Calculated properties

At the PBE+D3(BJ) level, zinc-blende CdSe (F-43m) shows an average volume per atom of 29.0 Å^3/atom. Experimentally, CdSe (P63mc) has a volume of 28.05 Å³/atom (diffraction). According to PBEsol, rock-salt SrSe (Fm-3m) has an average volume per atom of 29.8 Å^3/atom. As measured, SrSe (Fm-3m) has a volume of 30.23 Å³/atom (diffraction).